First-principles data

| Formula | Space group | Theory | r2SCAN-calculated gap including spin-orbit effects [eV] | lab value |
|---|---|---|---|---|
| magnesium telluride | P6_3/m | r2SCAN with spin–orbit coupling | 3.11 | MgTe (phase not stated): band gap = 3.49 eV |
| MgSb2S4 | C2/m | r2SCAN with spin–orbit coupling | 1.51 | - |
| Ra2AuInO4 | P4/mmm | r2SCAN with spin–orbit coupling | 1.76 | - |
| Rb6Br5F | C2/m | r2SCAN with spin–orbit coupling | 4.73 | - |
| Ge2SeS | R3m | r2SCAN with spin–orbit coupling | 0.38 | Ge2SeS (alloy, Pnma): band gap = 1.28 eV (optical absorption) |
| r-BN | R3m | r2SCAN with spin–orbit coupling | 4.65 | optical gap = 5.95 eV (3-layer polytype, 8 K, micro-photoluminescence) |
| Rb2KInF6 | P21/c | r2SCAN with spin–orbit coupling | 6.37 | - |
| C7H5MgNO5 | P21/c | r2SCAN with spin–orbit coupling | 3.38 | - |
| Hf2ON2 | P1 | r2SCAN with spin–orbit coupling | 2.42 | - |
| GeOF2 | C2/m | r2SCAN with spin–orbit coupling | 4.74 | - |
| orthorhombic langbeinite-type K2Cd2(SO4)3 | - | r2SCAN with spin–orbit coupling | 4.68 | - |
| Fr4K2BiSb | P-6m2 | r2SCAN with spin–orbit coupling | 0.00 | - |
| Na2TiSiS5 | Cmc2_1 | r2SCAN with spin–orbit coupling | 1.36 | - |
| BiIrCl6 | C2 | r2SCAN with spin–orbit coupling | 1.58 | - |
| Li2TlAlSe4 | I-4 | r2SCAN with spin–orbit coupling | 1.83 | - |
| Sr3SnCl8 | I4/mmm | r2SCAN with spin–orbit coupling | 3.94 | - |
| SrCuNb2O6F | I-4m2 | r2SCAN with spin–orbit coupling | 0.16 | - |
| antifluorite dirubidium oxide | - | r2SCAN with spin–orbit coupling | 1.90 | - |
| RbTl(SH)2 | I4/m | r2SCAN with spin–orbit coupling | 2.13 | - |
| 2H-copper indium oxide | - | r2SCAN with spin–orbit coupling | 0.66 | - |
| K3YAc2O6 | C2/m | r2SCAN with spin–orbit coupling | 3.71 | - |
| Ag3VSe4 | P-43m | r2SCAN with spin–orbit coupling | 0.77 | - |
| Rb2BiHBr6 | Cm | r2SCAN with spin–orbit coupling | 2.63 | - |
| In(HF2)F2 | C2/c | r2SCAN with spin–orbit coupling | 5.19 | - |